Task: estimate the PBEsol result for orthorhombic Al₄AsSb₃ in Amm2, #38.
Answer: D_calc 4.134 g/cm³, average nearest-neighbor distance ⟨d_NN⟩ 2.570 angstrom, cell length a 4.268 angstrom, cell parameter along the b axis 8.543 angstrom, unit-cell parameter c 12.08 angstrom and mean bond length between the Al site and its 4 nearest neighbours 2.616 angstrom

Task: estimate the MACE-MPA-0 (machine-learned potential) result for TiPt7Si8 in Pm.
Answer: average volume per atom 15 Å³/atom

Task: estimate the r2SCAN result for hexagonal Al₃Hf₂C₄ in P6₃/mmc, #194 (+1.8% shear strain between [0001] and [1-100]).
Answer: average nearest-neighbor distance ⟨d_NN⟩ 2.091 angstrom, min. Al–1NN distance 1.919 angstrom and d_max from Al to its first coordination shell 2.050 angstrom

Task: estimate the MACE-MPA-0 (machine-learned potential) result for Mg2Hg2SSeTe2 in P4mm (remark: doubtful: it includes the strain energy of another functional's geometry).
Answer: formation energy per atom -0.5 eV/atom

Task: estimate the r2SCAN result for tetragonal MoTa in I4₁/amd, #141.
Answer: D_calc 13.75 g/cm³, average nearest-neighbor distance ⟨d_NN⟩ 2.790 angstrom, cell length a 6.448 angstrom and unit-cell parameter c 6.432 angstrom

Task: estimate the LDA result for orthorhombic SnFeCu₂S₄ in Fmm2, #42 (+1.5% uniaxial strain along [100]).
Answer: largest local magnetic moment (spin contribution) 2.826 Bohr magnetons

Task: estimate the MACE-MPA-0 (machine-learned potential) result for trigonal Ga₂NP in P3m1, #156.
Answer: lowest optical phonon frequency at Γ (imaginary shown as negative) 89.60 cm-1

Q: What does MACE-MPA-0 (machine-learned potential) give for Pd2Pt3Ni3 in Pmmm?
A: The average volume per atom is 14 Å³/atom.

Q: What does MACE-MPA-0 (machine-learned potential) give for SrPbZr2O6 in Pmm2?
A: The B_0 is 127 GPa.

Q: What does PET-MAD-S 1.6 (machine-learned potential) give for monoclinic Al₇GaAs₄Sb₄ in Cm, #8 (-1.5% biaxial strain in the (100) plane)?
A: The average volume per atom is 25 Å³/atom.

Task: estimate the r2SCAN+D4 result for rhombohedral GaLaO₃ (-0.75% uniaxial strain along [0001]).
Answer: average volume per atom 12 Å³/atom
Experiment gives unstrained GaLaO3 (R-3c) a volume of 11.91 Å³/atom (diffraction).

Task: estimate the MACE-MPA-0 (machine-learned potential) result for monoclinic AgHgPd₂ in C2/m, #12 (+2% biaxial strain in the (010) plane).
Answer: strain energy 6.796 meV/atom and ⟨σ_∥⟩ (tension positive) 3.134 GPa